Simulation summary

Within HSE, AuYO₂ (R3̄m, No. 166) is found to have a calculated band gap of 3.60 eV.
MgZn₅S₆ (C222, No. 21) (-3% [001] uniaxial strain, lateral dimensions fixed) was studied in evGW0@PBEsol, where its calculated band gap equals 3.82 eV.
Within HISS+SOC, Cu₂HgGeSeS₂Te (Cm, No. 8) (lattice fixed to that of Cu₂HgSiSeS₂Te) is found to have a calculated band gap of 1.07 eV.
Within DD-RSH-CAM, Pb₂Ta₂O₇ (Fd3̄m, No. 227) (lattice fixed to that of Ca₂Ta₂O₇) is found to have a calculated band gap of 2.43 eV.
Within TPSS, In3GaAl2As6 (Cm) is found to have a calculated band gap of 0.42 eV.
Within r²SCAN+D3(BJ), C₇Cl₅N (Pc, No. 7) is found to have a calculated band gap of 3.17 eV.
Within GLLB-SC, NaGaTe₂ (P4̄m2, No. 115) ((001) in-plane biaxial strain of +1%, no out-of-plane cell relaxation) is found to have a calculated band gap of 1.12 eV.
TiAgAl (P6₃/mmc, No. 194) was studied in optB88-vdW, where its calculated band gap equals 0.00 eV.
Ba₃TiO₅ (P4̄3m, No. 215) was studied in GW (G0W0@HSE06), where its calculated band gap equals 4.02 eV.
Within HSE, InAl₃BN₅ (R3m, No. 160) is found to have a calculated band gap of 2.33 eV.
HgAlBr₄ (P1̄, No. 2) was studied in DFT-LDA, where its calculated band gap equals 2.26 eV.
Within r²SCAN, Tl₃AgH₄ (Imm2, No. 44) (lattice fixed to that of Cs₃AgH₄) is found to have a calculated band gap of 1.19 eV.
MgZn₃SeTe₃ (P3m1, No. 156) was studied in PBEsol+D3(BJ), where its calculated band gap equals 0.67 eV.
Al2BN2As (P3m1) was studied in DFT-LDA, where its calculated band gap equals 0.00 eV.
Within BLYP, BaLaPt (P4/nmm, No. 129) (lattice fixed to that of BaCaPt) is found to have a calculated band gap of 0.00 eV.
BiSH (P3m1) was studied in DFT-LDA, where its calculated band gap equals 0.00 eV.
Within HSE, CoNi5 (P4/mmm) is found to have a calculated band gap of 0.00 eV.
Ru4CuAl5 (P4/mmm) (+3% uniaxial strain along [100], other dimensions held) was studied in TASK, where its calculated band gap equals 0.00 eV.
CuMn₂O₄ (Fd3̄m, No. 227) (uudd state) was studied in GGA-PBEsol, where its calculated band gap equals 0.00 eV.
γ-Si₃N₄ (+1.6% strain applied along the [110] axis) was studied in r²SCAN0, where its calculated band gap equals 5.63 eV. When unstrained Si3N4 (c (cubic), Fd-3m) is measured, the band gap is 4.8 eV.
Within evGW0@r²SCAN, orthorhombic Bi₂Se₃ is found to have a calculated band gap of 1.45 eV. When Bi2Se3 (trigonal layered, R-3m) is measured, the band gap is 0.2 eV (optical measurement).
ordered Hg₀.₂Mg₀.₈S (I4̄, No. 82) (+4.5% strain applied along the [110] axis) was studied in PBEsol+D3, where its calculated band gap equals 2.32 eV.
Within HSE12s, MgSc2Ir (P4/mmm) is found to have a calculated band gap of 0.00 eV.
CoPtPdNi₅ (P4/mmm, No. 123) (+1% strain applied along the [110] axis) was studied in PBEsol+DMFT, where its calculated band gap equals 0.00 eV.
Cs₂CdSbH (P2₁/m, No. 11) (lattice fixed to that of Cs₂CdAsH) was studied in HSE, where its calculated band gap equals 1.70 eV.
Hg4ZnSeTe4 (I-4m2) (+1% biaxial strain in the (001) plane) was studied in r²SCAN, where its calculated band gap equals 0.00 eV.
Ba₆MoW₃O₁₈ (R3, No. 146) was studied in mBJ, where its calculated band gap equals 3.78 eV.
Within GGA-PBEsol, NiInGaTe₄ (I4̄, No. 82) is found to have a calculated band gap of 0.00 eV.
Within DD-r²SCANH, C₁₀H₂₀MgO₁₂ (P1̄, No. 2) (under 1.5 GPa) is found to have a calculated band gap of 6.07 eV.
Within r²SCAN, SrRuFeO₆ (P3̄1c, No. 163) (under biaxial strain of -1.5% in the (0001) plane) is found to have a calculated band gap of 0.36 eV.
Ni2SnSb (P-6m2) was studied in AM05, where its calculated band gap equals 0.00 eV.
Within MS-PBEl, Mg₃HfTi₂Ag₆ (Cmmm, No. 65) (+1% strain applied along the [100] axis) is found to have a calculated band gap of 0.00 eV.